Crystal  Space group  System  measured  Theory  Remark  Result
SnGeSe4  I-4  neutral Ge vacancy, under +0.8% of biaxial strain in the (001) plane, 30-atom cell  -  HSE06  -  calculated maximum gap around the Fermi energy 2.123 eV; calculated energy of the lowest unoccupied state relative to the highest occupied state 2.123 eV
MoTe2  -  sheet  -  HSE06  -  calculated maximum gap around the Fermi energy 1.582 eV; calculated energy of the lowest unoccupied state relative to the highest occupied state 1.582 eV
Rb2SBr3I3  R3m  Sr-for-Rb substitution (SrRb) (site 1 of 2), 25% Sr-doped  -  HSE06  -  calculated maximum gap around the Fermi energy 0.917 eV; calculated energy of the lowest unoccupied state relative to the highest occupied state 0.000 eV
GaP  R-3m  Ge substituting for P, under +0.75% of biaxial strain in the (0001) plane, 1 in 14  GaP (F-43m): band gap 2.24 eV (p-type)  SCAN  -  calculated maximum gap around the Fermi energy 0.925 eV; calculated energy of the lowest unoccupied state relative to the highest occupied state 0.000 eV
Al3InN4  P-43m  As substituting for N, 1 in 16  -  PBEsol  -  calculated maximum gap around the Fermi energy 1.057 eV; calculated energy of the lowest unoccupied state relative to the highest occupied state 1.057 eV
lutetium aluminum oxide LuAl3O6  R3  Hg-for-Al substitution (HgAl) (site 1 of 3), 1 out of 12  -  r2SCAN  -  calculated maximum gap around the Fermi energy 4.010 eV; calculated energy of the lowest unoccupied state relative to the highest occupied state 0.000 eV
ordered In0.75Ga0.25N  P3m1  neutral N monovacancy (VN) (site 2 of 4), 32-atom host supercell  -  LDA  -  calculated maximum gap around the Fermi energy 0.716 eV; calculated energy of the lowest unoccupied state relative to the highest occupied state 0.000 eV
GeSiO4  Cmmm  under -1.5% of biaxial strain in the (001) plane ({001} on the underlying tetragonal axes)  -  LDA  -  calculated maximum gap around the Fermi energy 3.026 eV; calculated energy of the lowest unoccupied state relative to the highest occupied state 3.026 eV
barium titanate  Cmm2  neutral interstitial Ti (Ti_i), (110)-oriented, in-plane biaxial strain of +2.4%, supercell size 30 atoms  BaTiO3 (P4mm): band gap 3.3 eV (n-type)  HSE06  doubtful: the moment doesn't fit the electron count, so bands are partly filled on this k-mesh  calculated maximum gap around the Fermi energy 2.390 eV; calculated energy of the lowest unoccupied state relative to the highest occupied state 0.000 eV; net magnetic moment of the simulation cell (spin only) 3.5 μ_B; largest local magnetic moment (spin contribution) 0.996 μ_B
rocksalt calcium selenide  -  -  band gap 3.85 eV (NaCl type, single crystal, 2 K, indirect, X conduction band to Γ valence band)  PBE  -  calculated maximum gap around the Fermi energy 2.081 eV; calculated energy of the lowest unoccupied state relative to the highest occupied state 2.081 eV
barium zirconium tin oxide Ba2ZrSnO6  P4/mmm  -  BaZr0.5Sn0.5O3 (alloy, Pm-3m): band gap 4.2 eV (UV-vis diffuse reflectance at room temperature)  LDA  -  calculated maximum gap around the Fermi energy 1.986 eV; calculated energy of the lowest unoccupied state relative to the highest occupied state 1.986 eV
alpha-aluminum fluoride  -  neutral interstitial Al (Al_i), 32-atom host supercell  undoped AlF3 (R-3c): band gap 11.0 eV (approximate value)  r2SCAN0  -  calculated maximum gap around the Fermi energy 5.134 eV; calculated energy of the lowest unoccupied state relative to the highest occupied state 3.122 eV; net magnetic moment of the simulation cell (spin only) 1 μ_B; largest local magnetic moment (spin contribution) 0.113 μ_B
MgCdSSe  P3m1  neutral Se antisite on the S site (SeS), 36-atom host supercell  -  revPBE  -  calculated maximum gap around the Fermi energy 1.695 eV; calculated energy of the lowest unoccupied state relative to the highest occupied state 1.695 eV
zinc silicon nitride  P3m1  -  -  PBE  -  calculated maximum gap around the Fermi energy 0.969 eV; calculated energy of the lowest unoccupied state relative to the highest occupied state 0.969 eV
ordered Ga0.2Al0.8Sb  R3m  neutral interstitial Ga (Ga_i), 40-atom host supercell  Ga0.2Al0.8Sb (alloy, F-43m): band gap 1.49 eV (300 K, cast ingot, p-type 8.6e17 to 2.8e18 cm-3, optical)  LDA  -  calculated maximum gap around the Fermi energy 0.612 eV; calculated energy of the lowest unoccupied state relative to the highest occupied state 0.000 eV
In2GaAlP4  R3m  Zn substituting for Al, 1 in 4  undoped Al0.25Ga0.25In0.5P (alloy, F-43m): band gap 2.25 eV (disordered alloy, at direct-indirect crossover composition)  r2SCAN  -  calculated maximum gap around the Fermi energy 1.140 eV; calculated energy of the lowest unoccupied state relative to the highest occupied state 0.000 eV
monoclinic NaOH  P21/m  neutral Na vacancy, 24-atom cell  -  PBE0  doubtful: the moment doesn't fit the electron count, so bands are partly filled on this k-mesh  calculated maximum gap around the Fermi energy 4.037 eV; calculated energy of the lowest unoccupied state relative to the highest occupied state 0.000 eV; net magnetic moment of the simulation cell (spin only) 0.500 μ_B; largest local magnetic moment (spin contribution) 0.154 μ_B
ordered Na0.75Li0.25I  P-43m  Cd-for-Li substitution (CdLi), 1 out of 4  -  HSE06@PBE  -  calculated maximum gap around the Fermi energy 3.005 eV; calculated energy of the lowest unoccupied state relative to the highest occupied state 0.751 eV; net magnetic moment of the simulation cell (spin only) 1 μ_B; largest local magnetic moment (spin contribution) 0.192 μ_B
tetragonal YOCl  P4/nmm  neutral O vacancy, 24-atom cell  -  PBEsol  -  calculated maximum gap around the Fermi energy 3.138 eV; calculated energy of the lowest unoccupied state relative to the highest occupied state 1.678 eV
scandium indium gallium oxide Sc2InGaO6  R3  Pb-for-Ga substitution (PbGa), 1 out of 4  -  TPSS  -  calculated maximum gap around the Fermi energy 1.621 eV; calculated energy of the lowest unoccupied state relative to the highest occupied state 0.160 eV
Bi2Sb2SeTe5  -  Cd-for-Sb substitution (CdSb) (next to 1 Se and 5 Te) in a sheet, 1 out of 4  -  PBE  -  calculated maximum gap around the Fermi energy 0.934 eV; calculated energy of the lowest unoccupied state relative to the highest occupied state 0.000 eV
spinel CdGa2O4  Fd-3m  -  band gap 3.5 eV (powder, diffuse reflectance)  PBEsol  -  calculated maximum gap around the Fermi energy 1.704 eV; calculated energy of the lowest unoccupied state relative to the highest occupied state 1.704 eV
copper antimony disulfide  Pnma  P-for-S substitution (PS) (3-fold site), 1 out of 16  CuSbS2 (Pnma): band gap 1.5 eV (direct, p-type)  PBE  -  calculated maximum gap around the Fermi energy 0.429 eV; calculated energy of the lowest unoccupied state relative to the highest occupied state 0.000 eV
MgCdAl4O8  F-43m  -  -  HSE06@PBE  -  calculated maximum gap around the Fermi energy 5.118 eV; calculated energy of the lowest unoccupied state relative to the highest occupied state 5.118 eV